| crystal | space group | system | method | remark | result | expt. |
|---|---|---|---|---|---|---|
| Li4IrAuIn2 | P-6m2 | - | r²SCAN | - | formation energy per atom -0.32 eV atom⁻¹ | - |
| PrSCl | P4/nmm | +1.2% shear strain between [110] and [001] | B3LYP | - | largest on-site spin moment 1.912 μ_B | - |
| Mg₂Ge | P4/nmm, #129 | - | r²SCAN | - | D_calc 3.320 g cm⁻³; mean NN distance 2.694 angstrom; lattice constant a 4.191 angstrom; cell parameter along the c axis 6.905 angstrom; min. NN distance for Mg 2.670 angstrom | Mg2Ge (antifluorite, Fm-3m): density = 3.08 g/cm³ |
| Ir₂Co₅Ni₃ | P3m1, #156 | - | r²SCAN | - | density of states within about 0.2 eV of the Fermi energy 0.898 states/eV per atom; spin polarisation of the electronic states near the Fermi level -57.05 %; largest on-site spin moment 2.040 μ_B | - |
| CoCu₃ | Pmmn, #59 | - | PBEsol | not the ground state | net magnetic moment μ 0.38 Bohr magnetons per atom | - |
| Mo2SSe3 | Cm | at 1 GPa | r²SCAN+rVV10 | - | lattice constant a 11.75 angstrom; unit cell dimension b 6.506 angstrom; cell parameter along the c axis 8.582 angstrom; D_calc 6.297 g cm⁻³; mean NN distance 2.478 angstrom; shortest Se–neighbor distance in the first coordination shell 2.487 angstrom | - |
| Cu2SO3 | P21/c | - | r²SCAN-L | - | calculated electronic band gap 1.81 eV | - |
| Ir₄In₃Sn₃ | P2/m, #10 | - | SCAN | doubtful: it includes the strain energy of another functional's geometry | formation energy per atom -0.19 eV atom⁻¹ | - |
| InNbS3 | P21/m | -0.5% biaxial strain in the (100) plane | r²SCAN+D3(BJ) | - | lattice constant a 7.722 angstrom; unit cell dimension b 3.335 angstrom; cell parameter along the c axis 8.061 angstrom; D_calc 5.197 g cm⁻³; mean NN distance 2.616 angstrom; shortest Nb–neighbor distance in the first coordination shell 2.527 angstrom | - |
| Sn₂Ge₅Te₇ | R3̄m, #166 | ε = +2% along [0001], all other strain components zero | r²SCAN | - | strain energy per atom 2.691 meV per atom; tension-positive uniaxial stress 1.643 GPa | - |
| ZnInGaSnN4 | Amm2 | Cm order with 50% unlike pairs | PET-OMat-S (machine-learned potential) | - | incompressibility 130 GPa | - |
| SrLi₆Zn₄ | P6̄m2, #187 | - | PBEsol | - | density of states within about 0.4 eV of the Fermi energy 0.488 states/eV per atom | - |
| C10H10Cl2CdN6O2 | P-1 | at 3 GPa | rVV10 | without LO-TO splitting | highest Γ-point phonon frequency 3395 1/cm | - |
| Zn₄Cu₃ | I4/mmm, #139 | - | PBEsol | without LO-TO splitting | highest Γ-point phonon frequency 216 1/cm | - |
| LiAg2PCl6 | R3 | - | HSE06+D3 | - | calculated Eg (direct) 4.449 eV | - |
| Zr₂Sn | P6₃/mmc, #194 | - | PBEsol | - | volume 21.4 Å³/atom | - |
| Mn₂GeCl₆ | C2/m, #12 | moments aligned in the same direction | r²SCAN+rVV10 | - | largest on-site spin moment 4.445 μ_B | - |
| TiPt₂Al₄ | R3̄m, #166 | - | vdW-DF-C09 | - | net magnetic moment μ 0.06 Bohr magnetons per atom | - |
| Sr₂PbSb₂ | Cmc2₁, #36 | - | PBEsol | doubtful: the gap is so narrow that the bands may be inverted | mh* (harmonic average over directions) 0.283 m0 | - |
| ordered Cs₀.₅Rb₀.₅LiS₀.₅Se₀.₅ | Amm2, #38 | - | BLYP+D3 | doubtful | mh* (harmonic average over directions) 1.385 m0 | - |
| Ba₂MgS₂Br₂ | I4/mmm, #139 | +2.4% biaxial strain parallel to (001) | PBEsol | - | volume 29.4 Å³/atom | - |
| Pd7Cd | Fm-3m | +2.4% biaxial strain in the (110) plane, other dimensions held | r²SCAN | - | density of states within about 0.2 eV of the Fermi energy 1.419 states/eV per atom; strain energy per atom 19.18 meV per atom; average in-plane stress (tensile positive) 7.753 GPa | - |
| LaY₃Hf₄O₁₄ | R3̄m, #166 | -1% biaxial strain parallel to (0001) | PET-MAD-S 1.6+D3(BJ) (machine-learned potential) | - | volume 13.0 Å³/atom | - |
| Ti₂Ir | Fd3̄m, #227 | - | SevenNet-l3i5 (machine-learned potential) | - | formation energy per atom -0.66 eV atom⁻¹ | - |
| KNbO3 | Pm-3m | -1% uniaxial strain along [001] | MACE-MPA-0 (machine-learned potential) | - | volume 13.3 Å³/atom | unstrained KNbO3 (P4mm): volume = 12.98 Å³/atom (diffraction) |
| UNi2Al3 | P6/mmm | - | PBEsol | not the ground state | net magnetic moment μ 0.27 Bohr magnetons per atom | - |
| MoCu₂Co | Cmcm, #63 | - | MACE-MPA-0 (machine-learned potential) | - | incompressibility 193 GPa | - |
| Zr7Mo | I4/mmm | - | PET-OMat-S (machine-learned potential) | - | C11 107.5 GPa; C12 74.27 GPa; C13 80.31 GPa; C33 93.08 GPa; C44 -6.42 GPa | - |
| 1T-TaS₂ | - | - | BEEF-vdW | - | C13 4.48 GPa; C33 21.68 GPa; C44 5.05 GPa; Poisson's ratio from the Hill-averaged bulk and shear moduli 0.226 | - |
| Pd₄Ag₂ZnGa | P4/mmm, #123 | using the Pd₄Ag₂ZnHg cell parameters | PBEsol | - | C33 142.8 GPa; C44 64.44 GPa; Poisson's ratio from the Hill-averaged bulk and shear moduli 0.333; longitudinal sound velocity vl (polycrystalline) 4.113 km s⁻¹; speed of sound (shear waves, polycrystal) 2.059 km s⁻¹; Debye temperature (elastic) 275.7 K | - |
| Mg2BeCd3Te6 | P3m1 | - | PBEsol | - | formation energy per atom -0.47 eV atom⁻¹ | - |
| L12 AuCu3 | Pm-3m | +1.2% shear strain between [001] and [110] | r²SCAN | - | density of states within about 0.2 eV of the Fermi energy 0.286 states/eV per atom; avg. Fermi velocity vF 9.051 10⁵ m/s; strain energy per atom 0.254 meV per atom; tangential stress 0.697 GPa | - |